According to r²SCAN, neodymium iridate (P21, No. 4) has an E_f of -2.1 eV atom⁻¹.

In experiments on Bi2GeTe4 (R-3m), the formation enthalpy is -149.8 kJ/mol (powder, 298 K, EMF of concentration cells). At the r2SCAN+rVV10 level, Bi2GeTe4 (R-3m, No. 166) shows an E_f of -0.2 eV atom⁻¹.

At the r2SCAN+rVV10 level, Ga2InTe3 (C2/m, No. 12) shows an E_f of -0.4 eV atom⁻¹.

According to GGA-PBEsol, Sc8Ag4Ga3Sn (Pm-3m) has an E_f of -0.5 eV atom⁻¹.

According to r²SCAN, Ca2O16RbTh2Ti4V (C2/c, No. 15) has an E_f of -3.4 eV atom⁻¹.

At the r²SCAN level, tantalum oxide phosphate (Cmcm, No. 63) shows an E_f of -2.8 eV atom⁻¹.

According to r2SCAN+rVV10, HfVTe4 (P2/m) has an E_f of -0.7 eV atom⁻¹.

At the r2SCAN+U level, CaMnO12P4 (C2/c, No. 15) shows an E_f of -2.6 eV atom⁻¹.

According to r²SCAN, Rh2SbTe3 (Pc) has an E_f of -0.5 eV atom⁻¹.

According to r2SCAN+D4, PtTe5Y6 (P-3m1, No. 164) has an E_f of -1.5 eV atom⁻¹.

According to r2SCAN+U, Ni3Rh2O6 (C2/m) has an E_f of -1.0 eV atom⁻¹.

According to r2SCAN+rVV10, BiZr (P63/mmc, No. 194) has an E_f of -0.4 eV atom⁻¹.

At the r²SCAN level, Hf2MnTe2 (I4/mmm, No. 139) shows an E_f of -0.6 eV atom⁻¹.

At the r²SCAN level, C27Ta26 (Fm-3m, No. 225) shows an E_f of -0.6 eV atom⁻¹.

According to r2SCAN+D4, PtBiSb (P3m1) has an E_f of -0.3 eV atom⁻¹.

According to r²SCAN, O7SrTi3 (Cm, No. 8) has an E_f of -3.3 eV atom⁻¹.

At the r2SCAN+U level, Zn15Ni13Mn2O30(OH)2 (Cm) shows an E_f of -1.4 eV atom⁻¹.

At the r²SCAN level, Ga2MnRu (I4/mmm, No. 139) shows an E_f of -0.3 eV atom⁻¹.

According to r2SCAN+rVV10, Li3Se4V (I-42m, No. 121) has an E_f of -1.1 eV atom⁻¹.

According to r2SCAN+rVV10, GeSi7 (I-42m) has an E_f of 0.0 eV atom⁻¹.

According to r²SCAN, Cu5F2LiNa4O6 (P21/m, No. 11) has an E_f of -1.5 eV atom⁻¹.

According to r²SCAN, B4Hf3Si (Pmmm, No. 47) has an E_f of -0.8 eV atom⁻¹.

At the HSE level, Sr2SbAs3O12 (P-31m) shows an E_f of -1.8 eV atom⁻¹.

According to r²SCAN, Cs2SiTe3 (C2/m, No. 12) has an E_f of -0.9 eV atom⁻¹.